First-principles data

We ran r²SCAN+rVV10 on NiIr₅ in #187 and found that its volume is 13.6 Å3/atom.

We ran r2SCAN on Ag₂PdCl₆ in #162 and found that its volume is 22.0 Å3/atom.

When KNb₃Sb₅ in #191 is calculated with r2SCAN, the volume is 29.5 Å3/atom.

When LiSr2CuH6 in I4/m (no spin) is calculated with r²SCAN+rVV10, the volume is 10.7 Å3/atom.

When Ba₃AsBr₃ in #47 is calculated with r²SCAN+rVV10, the volume is 41.0 Å3/atom.

When LiIr(SO₄)₂ in #12 is calculated with r2SCAN, the volume is 11.1 Å3/atom.

We ran PBEsol on ordered Cd₀.₅Zn₀.₅ in #166 and found that its volume is 17.9 Å3/atom.

When yttrium metaborate in #5 is calculated with r2SCAN, the volume is 11.8 Å3/atom.

We ran r2SCAN on FeNiSb₄ in #10 and found that its volume is 20.8 Å3/atom.

We ran r²SCAN+rVV10 on Li₃YBi₂ in #164 and found that its volume is 22.4 Å3/atom.

When arsenolite (arsenious oxide) in #227 is calculated with r2SCAN, the volume is 17.6 Å3/atom. Experimentally, As4O6 (Fd-3m) has a volume of 16.97 Å³/atom (295 K, diffraction).

When yttrium oxide bromide in #129 is calculated with r2SCAN, the volume is 21.1 Å3/atom.

We ran r²SCAN+rVV10 on Rb₂C₆H in #166 and found that its volume is 15.8 Å3/atom.

When Bi₂S₂IBr in #13 is calculated with HSE06+D3, the volume is 31.3 Å3/atom.

When niobium monophosphide in #225 is calculated with r2SCAN, the volume is 16.2 Å3/atom.

We ran PBEsol on BaUO₂Br₆ in #1 and found that its volume is 32.4 Å3/atom.